First-principles data

| compound | symmetry | case | method | remark | electronic permittivity | measured |
|---|---|---|---|---|---|---|
| BN | F-43m | - | GGA-PBEsol | - | 4.63 | electronic permittivity = 4.5 |
| T′-Nd<sub>2</sub>CuO<sub>4</sub> | - | - | HSEsol | - | 4.83 | - |
| wurtzite CdSe | P6<sub>3</sub>mc, no. 186 | - | PBE+D3 | - | 7.54 | electronic permittivity = 6 |
| BiCu3O2(SeO3)2Cl | Pmmn | on the r2SCAN+rVV10 structure | HSE | on the structure from r²SCAN+rVV10 | 3.97 | - |
| cubic I1 Li1 | Fm-3m, no. 225 | on the r2SCAN+rVV10 structure | r2SCAN with spin-orbit coupling, by independent particles and with the shift to HSE06's gap | - | 4.10 | electronic permittivity = 3.8 (tabulated) |
| malayaite (CaSnSiO<sub>5</sub>) | - | - | DFT-LDA | - | 3.48 | - |
| Ca3Al2Si3O12 | Ia-3d | - | B3LYP | - | 2.95 | - |
| BaTe4O9 | C2/c | - | GGA-PBEsol | - | 4.63 | - |
| orthorhombic Al1 O3 Y1 | Pnma, no. 62 | - | HSE | - | 3.70 | electronic permittivity = 3.677 (orthorhombic distorted perovskite (Pbnm), single crystal, along a, 300 K, spectroscopic ellipsometry) |
| cubic double perovskite Ba<sub>2</sub>YbTaO<sub>6</sub> | - | on the r2SCAN+rVV10 structure | HSE | on the structure from r²SCAN+rVV10 | 4.12 | - |
| trigonal Nb4 O15 Sr5 | P-3c1, no. 165 | - | GGA-PBEsol | - | 4.95 | - |
| columbite CaNb<sub>2</sub>O<sub>6</sub> | - | - | HSE | - | 4.07 | - |
| double perovskite Ba<sub>2</sub>MgWO<sub>6</sub> | Fm-3m, no. 225 | - | PBE+D3 | - | 4.54 | - |
| monoclinic Ga<sub>2</sub>O<sub>3</sub> | - | on the r2SCAN+rVV10 structure | r²SCAN | - | 3.76 | electronic permittivity = 3.57 (β) |
| double perovskite Ba<sub>2</sub>YTaO<sub>6</sub> | Fm-3m, no. 225 | - | PBE0 | - | 4.03 | - |
| bromargyrite (AgBr) | - | - | r²SCAN | - | 5.21 | electronic permittivity = 4.6 (from n squared) |
| layered perovskite Sr<sub>2</sub>Nb<sub>2</sub>O<sub>7</sub> | Cmc2<sub>1</sub>, no. 36 | - | HSEsol | - | 4.17 | - |
| scheelite SrWO<sub>4</sub> | I4<sub>1</sub>/a, no. 88 | - | revPBE+D3 | - | 3.47 | - |
| perovskite BaSnO<sub>3</sub> | - | on the r2SCAN+rVV10 structure | r²SCAN | - | 4.31 | electronic permittivity = 4.3 (cubic perovskite, single crystal, 300 K, spectroscopic ellipsometry) |
| α-CaF<sub>2</sub> | - | on the r2SCAN+rVV10 structure | r²SCAN | - | 2.20 | electronic permittivity = 2.036 (extrapolated from visible refractive index, refractive index dispersion) |
| chalcopyrite ZnSnP2 | I-42d | on the r2SCAN structure | HSE | on the structure from r²SCAN | 9.71 | electronic permittivity = 8.08 (chalcopyrite, 300 K) |
| tetragonal Br2 Cu1 O2 Sr2 | I4/mmm, no. 139 | on the r2SCAN+D4 structure | HSE | on the structure from r²SCAN+D4 | 3.90 | - |
| tetragonal O4 P1 Tb1 | I4<sub>1</sub>/amd, no. 141 | - | GGA-PBEsol | - | 3.36 | - |
| monoclinic Li<sub>2</sub>SO<sub>4</sub>·H<sub>2</sub>O | P2<sub>1</sub>, no. 4 | - | r²SCAN | - | 2.19 | - |
| BaNd2Ti3O10 | P21/m | - | r²SCAN | it relaxed far from the starting structure | 4.89 | - |
| montebrasite (LiAl(PO<sub>4</sub>)(OH)) | - | - | HSE06+D3 | - | 2.61 | - |
| perovskite KZnF<sub>3</sub> | - | - | r²SCAN | - | 2.25 | electronic permittivity = 2.17 (single crystal, infrared reflectivity at room temperature) |
| tetragonal Cu1 Gd2 O4 | I4/mmm, no. 139 | on the r2SCAN structure | r2SCAN with independent particles and HSE06's gap | - | 5.11 | electronic permittivity = 5.9 (single crystal, in the basal plane, 300 K, infrared reflectance) |
| BeTe | F-43m | on the r2SCAN structure | r2SCAN with independent particles and r2SCAN's gap | - | 7.11 | electronic permittivity = 6.9 |
| fluorite CdF2 | Fm-3m | - | HSEsol | - | 2.56 | electronic permittivity = 2.4 (fluorite) |
| rock-salt RbI | Fm-3m, no. 225 | - | HSEsol | - | 2.70 | electronic permittivity = 2.59 (rocksalt, long-wavelength electronic) |
| monoclinic Eu2 O12 W3 | C2/c, no. 15 | on the r2SCAN structure | HSE | on the structure from r²SCAN | 3.76 | - |